Calculated properties

HSEsol gives Mn2PBr (space group Cm) (under uniaxial strain of -1% in the [100] direction) a maximum site-projected spin moment of 4.162 μB. rev-vdW-DF2 gives Ge2TiSbTe5 (space group P3m1) (under uniaxial strain of -2% in the [11-20] direction) a maximum site-projected spin moment of 0.792 μB, a total energy per atom referenced to zero strain of 2.194 meV per atom and a uniaxial stress (tension positive) of -1.131 GPa. r2SCAN predicts that nickel rhenium oxide (Ni2ReO6) (space group P42/mnm) has a maximum site-projected spin moment of 1.370 μB. PBE gives shandite-type Co3Sn2S2 ((10-10) biaxial strain, ε = +4.5%) a maximum site-projected spin moment of 0.440 μB, a total energy per atom referenced to zero strain of 30.04 meV per atom and a direction-averaged in-plane stress σ_ip (positive for tension) of 6.278 GPa. In the lab, unstrained Co3Sn2S2 (rhombohedral shandite-type kagome, R-3m) shows an ordered moment of 0.269 μB (for Co, 2 K, neutron powder diffraction). r2SCAN gives BaFe2P2O8 (space group P-1) (under uniaxial strain of +0.8% in the [010] direction) a maximum site-projected spin moment of 3.656 μB. When unstrained BaFe2P2O8 (R-3) is measured, the ordered moment is 5 μB (for Fe, powder neutron diffraction). r2SCAN gives CaGeCrO4 (space group Pnma) a maximum site-projected spin moment of 3.710 μB. PBE+U predicts that CuZnCr4O8 (space group F-43m) has a maximum site-projected spin moment of 2.950 μB. PBE+U predicts that strontium lead vanadium oxide (Sr3PbV2O9) (space group P-62c) has a maximum site-projected spin moment of 0.000 μB. r2SCAN gives Ba3IrMn2O9 (space group R-3m) a maximum site-projected spin moment of 3.380 μB. PBE+U gives Sr5Mn2SbO10 (space group I4/mmm) a maximum site-projected spin moment of 3.590 μB. r2SCAN predicts that Cu2FeF6 (space group P42/mnm) has a maximum site-projected spin moment of 4.170 μB. HSE06 predicts that titanium tantalum oxide (TiTaO4) (space group P-421m) (-2.25% equibiaxial strain in (001), other strain components zero) has a maximum site-projected spin moment of 0.846 μB.